crystal  space group  case  method  result  experiment
Li$_{2}$AgSb  F-43m  -  r2SCAN+rVV10  atomic volume 18 Å^3/atom  volume = 17.83 Å³/atom (diffraction)
Tl$_{3}$AsSe$_{3}$  R3m  -  hybrid DFT (HSE06)  calculated smallest direct gap 1.02 eV  band gap = 1.3 eV
Rb3Au4  Ia-3d  -  DFT (r2SCAN)  atomic volume 33 Å^3/atom  -
wolframite InTaO4  P2/c  -  hybrid DFT (HSE06)  magnetic moment 0.0 μB per atom  -
Sc2S2BrCl  Pmm2  -  rev-vdW-DF2  calculated density 3.09 g/cm³; energy above the convex hull of competing phases 1 meV atom⁻¹  -
AgZn5  Cmmm  -  PBEsol, quasi-harmonic to first order  direction-averaged linear CTE at 300 K from PBEsol 26.7 ppm/K; thermodynamic Gruneisen parameter γ$_{th}$ from PBEsol at T = 300 K 2.62; PBEsol thermal pressure coefficient at 300 K 7.34 MPa/K  -
SrCdBiH  P-3m1  -  hybrid DFT (HSE06)  calculated energy band gap 0.5 eV  -
Mo$_{4}$SiP  P4/mcc  -  PBEsol with the coupling to phonons  Sommerfeld constant γ 16.05 mJ/(mol K²)  -
LaRhO$_{3}$  Pnma  temperature: 300, mass of: La, mass: 209.0  Boltzmann equation in PET-OMat, on a structure that the potential relaxed and DFT didn't, with La's mass set to 209  orientationally averaged κ$_{ph}$ at T = 300 K from the BTE with a machine-learned force field and an artificial mass for one element 3.99 W/m·K; lattice thermal conductivity along the most conductive direction at 300 K from the Boltzmann transport equation (machine-learned potential, atomic mass of one element changed) 4.05 W/m·K; lattice thermal conductivity along the least conductive direction at 300 K (BTE, machine-learned potential, atomic mass of one element changed) 3.95 W/m·K; lattice thermal conductivity anisotropy ratio κ$_{max}$/κ$_{min}$ at 300 K (BTE, machine-learned potential, one element's mass changed) 1.03; directionally averaged lattice thermal conductivity of the isotopically pure crystal at 300 K from the Boltzmann transport equation using a machine-learned interatomic potential, with a modified mass for one element 4.00 W/m·K; phonon ⟨Γ/ω⟩ at 300 K (MLIP, BTE, modified mass for one element) 3.1 %  -
CsRbH$_{2}$  P4/mmm  -  DFT (r2SCAN)  magnetic moment 0.0 μB per atom  -
BiSeI  P2$_{1}$/m  -  r2SCAN+rVV10  ΔH$_{f}$ -0.5 eV/atom  BiSeI (Pnma): formation enthalpy = -102.7 kJ/mol, or -0.3548 eV/atom (powder, 298 K, EMF of concentration cells)
PdAs$_{2}$  Pnnm  -  PBEsol, Reuss's bound at 300 K  PBEsol Reuss bulk modulus K$_{R}$ at 300 K 118 GPa  -
Zr$_{5}$CdPb$_{3}$  P6$_{3}$/mcm  -  DFT (r2SCAN)  calculated density 9.66 g/cm³; energy above the convex hull of competing phases -10 meV atom⁻¹; cohesive energy 4.57 eV/atom; total density of states (TDOS) at E$_{F}$ 0.67 per eV per atom  -
HBO2  Pmn21  -  DFT (r2SCAN)  calculated energy band gap 6.7 eV  -
LiFeIr$_{2}$  P4/mmm  -  DFT (r2SCAN)  atomic volume 13 Å^3/atom  -
Zr$_{3}$Nb$_{6}$Ge$_{2}$C$_{7}$  P-3m1  -  DFT (r2SCAN)  atomic volume 13 Å^3/atom  -